Computed values

Compound, Space group, System, Functional, Remark, Result, observed
CsCl-type LaBi, -, -, rev-vdW-DF2, -, density of states within about 0.2 eV of the Fermi level 0.969 states/eV per atom; mean Fermi velocity 3.388 10⁵ m/s, -
Co1 Ge1 Mn2, "F-43m, cubic", -, PBEsol, doubtful, density of states within about 0.2 eV of the Fermi level 0.827 states/eV per atom; mean Fermi velocity 1.244 10⁵ m/s; spin polarisation near the Fermi level 97.35 %; largest spin moment on one atom 2.579 μB, -
MgTaAu6, P4/mmm, -, OFR2, -, density of states within about 0.2 eV of the Fermi level 0.608 states/eV per atom, -
HBr phase III, -, "+2.4% biaxial strain in the (001) plane, other dimensions held", r2SCAN+D3(BJ), -, "hole mass (harmonic mean over directions) 1.343 m_e; energy relative to the unstrained cell 0.668 meV/atom; mean in-plane stress, positive in tension 0.286 GPa", -
Ta4 Ti5, "I4/mmm, tetragonal", -, HSE06, -, formation energy 0.15 eV/atom, -
O4 Ti1 V1, "Pmc21, orthorhombic", -, LDA, doubtful: it includes the strain energy of another functional's geometry, formation energy -2.99 eV/atom, -
InGaP2, P3m1, -1.5% biaxial strain in the (0001) plane, PBEsol, -, "energy relative to the unstrained cell 5.379 meV/atom; mean in-plane stress, positive in tension -2.510 GPa", -
Cs5AuO2Te, P4/mmm, -, PBEsol, -, formation energy -1.07 eV/atom, -
RhPt3, Pm-3m, +2.4% biaxial strain in the (001) plane, r2SCAN-L, -, "density of states within about 0.2 eV of the Fermi level 1.909 states/eV per atom; mean Fermi velocity 3.132 10⁵ m/s; energy relative to the unstrained cell 12.54 meV/atom; mean in-plane stress, positive in tension 5.218 GPa", -
C4 N5 S3, "P-1, triclinic", -, rVV10, -, volume 13.6 Å³/atom, "volume = 13.91 Å³/atom (293 K, diffraction)"
ordered W0.75Mo0.25O3, "Pmmm, orthorhombic", +1.6% biaxial strain in the (010) plane, r2SCAN+rVV10, doubtful, mean electron effective mass 0.24 m_e, -
Al1 Ga5 P2 Sb4, "C2, monoclinic", -, PBEsol, -, formation energy -0.19 eV/atom, -